Computed values

Within SevenNet-0+D3(BJ) (machine-learned potential), CsRbAgSb in P21/m (remark: doubtful: it relaxed to a cell whose proportions differ from the given one's by over 8%) is found to have a shear modulus (Hill average) of 7.03 GPa, a Young's modulus (Hill average) of 18.42 GPa, a Poisson's ratio (Hill average) of 0.309, a longitudinal speed of sound in a polycrystal of 2.293 km/s, a transverse speed of sound in a polycrystal of 1.205 km/s and an elastic Debye temperature of 118.9 K.
Within PET-MAD-S 1.6+D3(BJ) (machine-learned potential), tetragonal ZnBeGe2N4 in I-4 is found to have a shear modulus (Hill average) of 128.8 GPa, a Young's modulus (Hill average) of 316.4 GPa, an elastic constant C11 of 291.4 GPa, an elastic constant C12 of 135.1 GPa, an elastic constant C13 of 145.8 GPa and an elastic constant C33 of 313.6 GPa.
Within PET-OMAD-S (machine-learned potential), tetragonal ZnRb2SiTe4 in I-42m is found to have a shear modulus (Hill average) of 11.48 GPa, a Young's modulus (Hill average) of 28.75 GPa, an elastic constant C11 of 33.23 GPa, an elastic constant C12 of 12.16 GPa, an elastic constant C13 of 8.00 GPa and an elastic constant C33 of 53.52 GPa.
BaMgSe2 in R3m was studied in PET-MAD-S 1.6 (machine-learned potential), where its shear modulus (Hill average) equals 27.73 GPa, its Young's modulus (Hill average) equals 70.24 GPa, its elastic constant C11 equals 83.24 GPa, its elastic constant C12 equals 37.21 GPa, its elastic constant C13 equals 23.96 GPa and its elastic constant C33 equals 115.7 GPa.
As measured, InZnCuSe3 (alloy, F-43m) has a Debye temperature of 223 K (calorimetric, fit of Cp/T against T² below 6 K). monoclinic InZnCuSe3 in Cm was studied in DFT-PBEsol, where its shear modulus (Hill average) equals 24.43 GPa, its Young's modulus (Hill average) equals 64.92 GPa, its Poisson's ratio (Hill average) equals 0.329, its longitudinal speed of sound in a polycrystal equals 4.113 km/s, its transverse speed of sound in a polycrystal equals 2.077 km/s and its elastic Debye temperature equals 242.1 K.
Ba2Ra4As3I3 in P-1 was studied in DFT-PBEsol, where its shear modulus (Hill average) equals 13.31 GPa, its Young's modulus (Hill average) equals 33.99 GPa, its highest zone-centre vibration of the computed cell equals 130.5 cm⁻¹, its energy of mixing from Ra2AsI and Ba2AsI in the R-3m structure equals 2.701 meV/atom, its Poisson's ratio (Hill average) equals 0.277 and its longitudinal speed of sound in a polycrystal equals 2.729 km/s.
Within DFT-PBEsol, triclinic Al2BeTeSe3 in P1 is found to have a shear modulus (Hill average) of 28.23 GPa, a Young's modulus (Hill average) of 70.25 GPa, a highest zone-centre vibration of the computed cell of 491.6 cm⁻¹, an energy of mixing from BeAl2Te4 and BeAl2Se4 in the I-4 structure of 14.94 meV/atom, a Poisson's ratio (Hill average) of 0.244 and a longitudinal speed of sound in a polycrystal of 4.394 km/s.
Within PET-OMat-S (machine-learned potential), cubic Zn4YCa in F-43m is found to have a shear modulus (Hill average) of 29.24 GPa, a Young's modulus (Hill average) of 74.84 GPa, an elastic constant C11 of 91.40 GPa, an elastic constant C12 of 39.25 GPa, an elastic constant C44 of 31.56 GPa and a Poisson's ratio (Hill average) of 0.280.